trigonal NaGeO6I in P312 (-1% isotropic strain within the (0001) plane) was studied in DFT (r2SCAN), where its computed smallest valence-to-conduction band gap at the same k-point equals 3.751 eV. orthorhombic HgBe3S2Se2 in Pmm2 was studied in GW (G0W0@PBE), where its computed smallest valence-to-conduction band gap at the same k-point equals 2.485 eV. tetragonal LiO in P4_2/mnm ([100] axis strained by +1.6%, remaining dimensions unchanged) was studied in DFT (PBEsol), where its computed smallest valence-to-conduction band gap at the same k-point equals 3.559 eV. Measurements on unstrained LiO (P63/mmc) find an optical gap of 3.0 eV (powder, 295 K, UV/Vis diffuse reflectance). Within DFT (r2SCAN), AuAsO2 in P21/m (-1.6% biaxial strain in the (001) plane) (remark: doubtful: this method may have relaxed the cell to another structure than the given one) is found to have a computed smallest valence-to-conduction band gap at the same k-point of 2.090 eV. Within PBEsol+D3(BJ), InGa4P2As3 in R3m (at 3 GPa) is found to have a computed smallest valence-to-conduction band gap at the same k-point of 0.696 eV. trigonal CsAlMo2O8 in P-3m1 was studied in LC-ωPBE, where its computed smallest valence-to-conduction band gap at the same k-point equals 11.30 eV. Within DD-r2SCANH, monoclinic SrBiBS4 in C2/m (+2.4% isotropic strain within the (100) plane) is found to have a computed smallest valence-to-conduction band gap at the same k-point of 3.193 eV. Within PBEsol+D3(BJ), MgZnGe2As4 in Pc is found to have a computed smallest valence-to-conduction band gap at the same k-point of 0.458 eV.